First-principles data

Task: estimate the SCAN result for Cu2ZnSnSe4 (I-42m) (remark: without LO-TO splitting).
Answer: highest zone-center phonon frequency 226 cm⁻¹
In the lab, Cu2ZnSnSe4 (I-4) shows a highest zone-centre phonon of 236 cm⁻¹ (powder, Raman).

Q: What does SCAN give for orthorhombic BaBr2 (Pnma)?
A: The lattice constant a is 8.291 Å, the lattice constant b is 4.977 Å and the lattice constant c is 9.966 Å.
In experiments on it, a = 8.276, b = 4.956, c = 9.919 Å (quoted from Brackett et al., on the paper's own axes).

Q: What does rVV10 give for zinc-blende InAs (F-43m)?
A: The lattice constant a is 6.217 Å.
In experiments on it, a = 6.04 Å (cubic).

Task: estimate the BEEF-vdW, with its ensemble's spread result for rhombohedral Li<sub>2</sub>BeF<sub>4</sub> (R-3, #148).
Answer: formation energy -3.25 eV per atom
In the lab, it shows a formation enthalpy of -2255.2 kJ/mol.

Q: What does vdW-DF2 give for tetragonal TmAu<sub>2</sub> (I4/mmm, #139)?
A: The lattice constant a is 3.839 Å and the lattice constant c is 9.252 Å.
Experiment gives it a = 3.644, c = 8.896 Å (diffraction).

Q: What does AM05 give for vacancy-ordered double perovskite Cs<sub>2</sub>TeBr<sub>6</sub>?
A: The formation energy is -1.09 eV per atom.

Q: What does r2SCAN+rVV10 give for cubic CeB<sub>6</sub> (Pm-3m, #221)?
A: The volume is 10.0 Å³ per atom.
When it is measured, the volume is 10.14 Å³/atom (298 K, diffraction).

Q: What does DFT-LDA give for scheelite-type BaMoO<sub>4</sub>?
A: The bulk modulus is 72 GPa.
When BaMoO4 (I41/a) is measured, the bulk modulus is 56 GPa (scheelite, high-pressure synchrotron powder X-ray diffraction).

Q: What does GGA-PBE give for Pb2MnO4 (P-421c)?
A: The formation energy is -1.38 eV per atom.

Q: What does r2SCAN meta-GGA give for CsCl-type ScAu?
A: The cohesive energy is 4.58 eV per atom.

Q: What does r2SCAN+rVV10 give for rhombohedral Na<sub>2</sub>SrGeS<sub>4</sub> (R3c, #161)?
A: The computed least direct gap is 3.16 eV.
As measured, Na2SrGeS4 (R3c) has a band gap of 3.8 eV (powder, optical absorption edge).

Task: estimate the AM05 result for orthorhombic Ag<sub>2</sub>SO<sub>4</sub>.
Answer: lattice constant a 4.842 Å, lattice constant b 11.950 Å and lattice constant c 14.412 Å
Measurements on it find a = 5.82 Å (oF56, on the paper's own axes).